Within MACE-MPA-0 (machine-learned potential), a neutral O vacancy defect (VO) (site 2 of 5) in K2TaNbO6 (space group Pm) (30-atom host supercell, chemical potentials taken from the elemental phases) is found to have a formation enthalpy of 4.83 eV.
Within PET-MAD-S 1.6 (machine-learned potential), CsReN2F2 (space group C2/c) is found to have a volume per atom of 19.4 Å3/atom.
A neutral K vacancy defect (VK) in KNa2AuO2 (space group Pnnm) (24-atom host supercell, chemical potentials taken from the elemental phases) was studied in PW91, where its formation enthalpy equals 2.82 eV.
ordered NaBr0.5Cl0.5 (space group P4/mmm) was studied in PBE+D3(BJ), where its mean electronic dielectric constant ε_∞ equals 2.661, its static refractive index n(0) averaged over directions equals 1.631 and its double refraction (n_e − n_o) equals -0.006.
Within optB88-vdW, substitutional Ge on the Al site (GeAl) (next to 8 Al and 4 W) in W2PtAl5 (space group P4/mmm) (site fraction 1/20) (remark: doubtful: the average over energy may be far from the value at the Fermi level itself, and can even change the other way) is found to have a N(E) within ~0.4 eV of E_F of 0.543 states/eV per atom.
The (100) surface of orthorhombic PtSi (space group Pnma) (5.6 Å film) was studied in revPBE, where its N(E) within ~0.2 eV of E_F equals 0.567 states/eV per atom.
Substitutional Ge on the As site (GeAs) in ordered Ru2As0.5P0.5 (space group P4mm) (site fraction 1/4) was studied in r²SCAN, where its N(E) within ~0.4 eV of E_F equals 0.951 states/eV per atom.
Sb substituting for Se (next to 2 Sn and 1 Ta) in TaSnS2Se2 (space group Pm) (1 in 8) was studied in DFT-LDA (remark: doubtful: it includes the strain energy of another functional's geometry), where its substitution energy E_sub equals 1.13 eV.
The (010) facet of VO2 (space group Pnma) (7.6 Å thick layer) was studied in GGA-PBEsol, where its ⟨d_NN⟩ equals 1.757 Å, its slab thickness between the outermost nuclei equals 5.962 Å and its minimum interatomic distance equals 1.732 Å.
The (001) surface of rock-salt MgS (space group Fm-3m) (12.9 Å film) was studied in r²SCAN, where its ionisation energy equals 5.75 eV.
Within vdW-DF-cx, SnPtS2Se2 (space group P3m1) is found to have a theoretical maximum gap around the Fermi energy of 0.333 eV and a theoretical ε(lowest unoccupied) − ε(highest occupied) of 0.333 eV.
A two-dimensional (2D) nanosheet of Mo3Te5Se was studied in GGA-PBEsol (remark: doubtful), where its ionisation energy equals 5.06 eV.
Within GGA-PBEsol, a (001)-oriented film of Cu3Al2 (film thickness ca. 10 Å, Miller indices {103} in the underlying tetragonal lattice, Co substitution at the outermost Al positions) is found to have a work function Φ of 4.64 eV.
The neutral Cu interstitial (Cu_i) in rock-salt MgSe (supercell of 32 atoms) was studied in r²SCAN, where its maximum host-atom displacement equals 0.256 Å.
The (100) surface of RuB2 (space group Pmmn) (5.7 Å film) was studied in r²SCAN, where its surface energy equals 2.65 J/m2.
Within r²SCAN, pyrite-type OsSe2 (remark: doubtful: it includes the strain energy of another functional's geometry) is found to have a formation energy per atom of -0.27 eV atom⁻¹. In experiments on it, the formation enthalpy is -136 kJ/mol, or -0.4698 eV/atom (powder, 298 K, torsion effusion decomposition pressures).